First-principles data

In the lab, unstrained SiO2 (P3221) shows a highest zone-centre phonon of 1157 cm⁻¹ (1.5 K, infrared reflectivity fit). With revPBE, we obtain for α-quartz SiO₂ (#154) ((0001) plane strained biaxially by -3%, remaining dimensions unchanged) (remark: without LO-TO splitting) a highest Γ-point phonon frequency of 1094 1/cm.
Calculations on SnSiO₄ (#3) ((100) plane strained biaxially by +2.4%, remaining dimensions unchanged) with PBEsol yield a directionally averaged hole effective mass (harmonic mean) of 4.007 m_0, an E(ε) − E(0) of 2.694 meV/atom and an average in-plane stress (σxx + σyy)/2 (tensile > 0) of 1.661 GPa.
Experiment gives AlCo (Pm-3m) at ambient pressure a density of 6.04 g/cm³ (given as specific gravity). Experiment gives AlCo (β, B2, CsCl type, Pm-3m) at ambient pressure a = 2.88 Å (phase in Co-Al-W alloys). With r²SCAN, we obtain for CsCl-type AlCo (at 3 GPa) a lattice parameter along the a axis of 2.808 angstrom, a ρ of 6.447 g/cm³, a mean NN distance of 2.431 angstrom, a minimum distance from Co to its nearest neighbors of 2.431 angstrom, a longest Co bond length in the first coordination shell of 2.431 angstrom and a volumetric change of -1.446 %.
When unstrained VCsBr3 (P63/mmc) is measured, the volume is 31.36 Å³/atom (diffraction). With PBEsol, we obtain for VCsBr₃ (#194) ((0001) biaxial strain, ε = -3%) a volume per atom of 29.3 Å³ per atom.
Calculations on C14 NbFe₂ with PBEsol (remark: doubtful: the average over energy may be far from the value at the Fermi level itself, and can even change the other way) yield a spin polarisation near the Fermi level of 0.97 %.
As measured, unstrained TiO2 (phase not stated) has a band gap of 3.0 eV (bulk). Calculations on TiO₂ (#180) ((10-10) biaxial strain, ε = +2%) with optB88-vdW yield a theoretical band-gap energy of 3.26 eV.
When unstrained Ti (P63/mmc) is measured, the band gap is 0 eV (a metal, no gap). With LDA, we obtain for omega-phase Ti ((11-20) plane strained biaxially by +1.6%, remaining dimensions unchanged) a theoretical band-gap energy of 0.00 eV.
With PBE+D3(BJ), we obtain for SnZnO₂ (#99) a theoretical minimum direct band gap of 1.792 eV.